According to the study of adsorption in HSE06 (starting from r²SCAN's structures), a (010)-oriented surface of GaSiAs in Imm2 has an E_ads(O) from HSE06 of 1.34 eV, an E_ads(S) from HSE06 of 0.08 eV and an oxygen adsorption energy minus sulfur adsorption energy with the HSE06 hybrid functional of 1.27 eV. At the r²SCAN level, Fe₃Au₂ in I4/mmm shows a volume of 14.2 Å^3/atom. According to PBEsol, the (110) surface of Zr4Ru7Si2Sb2 in Cmm2 has a surface energy of 1.88 J/m². At the r²SCAN level, CsTlGa₂S₄ in C2/c shows a crystal density of 4.55 g cm⁻³, a decomposition energy ΔE_d (compound minus competing phases) of -3 meV/atom and an E_coh per atom of 3.54 eV per atom. According to LDA, hexagonal yttrium disilicide has a magnetization M of 0.00 μ_B/atom. At the r²SCAN+U level, MgW2O6 in Pmn21 shows a rigidity modulus of 82 GPa and an E of 206 GPa. At the r²SCAN+rVV10 level, Hg₃Cd₈MoS₁₂ in P1 shows a max. atomic moment of 2.26 Bohr magnetons, a saturation magnetisation μ_0M_s of 0.00 T, a magnitude of the spin polarization at the Fermi level of 0.00 % and an energy of the lowest non-ferromagnetic order relative to the ferromagnetic state of -5 meV per magnetic atom. According to r²SCAN+rVV10, Cs₂HfO₃ in Pnma has a bulk modulus B of 32 GPa. At the r²SCAN level, Hf14Ge3N12 in P-6m2 shows a volume of 12.9 Å^3/atom. According to HSE06, Cu₃W₂O₈ in P-1 has a calculated minimum vertical gap between the valence and conduction bands of 1.64 eV. According to r²SCAN, AlHfSbO₆ in P4₂nm has a formation energy from the elements of -2.77 eV per atom. According to r²SCAN+D4, Au₂TiTe₆ in P-3m1 has a bulk modulus B of 39 GPa. At the r²SCAN+rVV10 level, a (11-20)-oriented surface of In₂GaAlAs₄ in R3m shows an ionization potential (IP) of 5.26 eV. At the a learned potential, on slabs that it relaxed and DFT didn't level, KCoO₂ in P4/nmm shows an area-weighted surface energy of the Wulff shape (MLIP-relaxed slabs, no DFT relaxation) of 0.51 J/m², a surface area share of the dominant form in the equilibrium morphology (slabs relaxed by ML potential, not DFT) of 53 %, a Wulff shape flatness (MLIP-relaxed slabs, no DFT relaxation) of 2.4, an elongation of the equilibrium crystal shape from slabs relaxed with a machine-learned potential rather than DFT of 1 and an ECS sphericity from MLFF-relaxed slabs without DFT relaxation of 0.81. According to r²SCAN+rVV10, normal spinel magnesium indium sulfide has a rigidity modulus of 27 GPa and an E of 73 GPa. At the r²SCAN level, Lu2TiTa2Si4 in P41 shows a volume of 17.1 Å^3/atom. At the LAK level, Sc₂₄GeTe₁₁S₂₄ in Pmmm shows a crystal density of 3.55 g cm⁻³. According to r²SCAN, NaCaCuSiC6 in P3m1 has a rigidity modulus of 57 GPa and an E of 141 GPa. According to HSE06+D3, Ga₂GeTe in I-42d has a calculated minimum vertical gap between the valence and conduction bands of 1.27 eV, a calculated energy gap including spin-orbit interaction of 1.09 eV, a crystal density of 5.51 g cm⁻³ and a decomposition energy ΔE_d (compound minus competing phases) of -8 meV/atom. According to r²SCAN+rVV10, Cs2Ca6Au2PbSb3 in I4mm has a rigidity modulus of 13 GPa and an E of 35 GPa. According to r²SCAN+rVV10, NaAlTe₂ in Pna2₁ has a bulk modulus B of 18 GPa. According to r²SCAN, CaPtSn₂ in Immm (remark: another defect is cheaper) has a lowest E_f (antisite pair) of 1.73 eV. At the r²SCAN+rVV10 level, a (110)-oriented surface of zinc-blende scandium phosphide (atoms: as cut) shows an IE (semilocal DFT) of 4.94 eV and a semilocal EA of 3.05 eV. According to r²SCAN, GeS in Pmc21 has a r2SCAN electronic dielectric constant of 11.59. Experiment gives GeS (Pnma) an electronic permittivity of 14.8 (along c). According to r²SCAN (on a learned potential's structures, which DFT didn't relax again where its forces were small, with any size correction from that potential's own relaxations), thortveitite (scandium disilicate) in C2/m (ion: Cu, by: interstitial, directions: 1) has a copper interstitial migration energy along the most favorable pathway of 0.61 eV. At the r²SCAN+rVV10 level, PbS in P4/ncc shows a crystal density of 7.50 g cm⁻³, a decomposition energy ΔE_d (compound minus competing phases) of 36 meV/atom and an E_coh per atom of 3.72 eV per atom. In experiments on PbS (Fm-3m), the density is 7.61 g/cm³ (298 K) and the cohesive energy is 574.2 kJ/mol (standard enthalpy of atomisation at 298 K). At the HSE06 level, TiWCS₂ in P3m1 shows a calculated energy band gap of 0.58 eV. At the r²SCAN+U+rVV10 level, Cu13O7 in P-1 shows a formation energy from the elements of -0.56 eV per atom. According to r²SCAN+U, CaTi3O5 in P21/m has a rigidity modulus of 83 GPa and an E of 213 GPa. According to PBEsol, CsNi₁₆Al₁₀Te₂ in P4/mmm has a bulk modulus B of 92 GPa. At the r²SCAN level, TaCoIr2 in P4/mmm shows a volume of 14.1 Å^3/atom. According to r²SCAN, Ca₂Bi₂O₇ in Imma has a magnetization M of 0.00 μ_B/atom.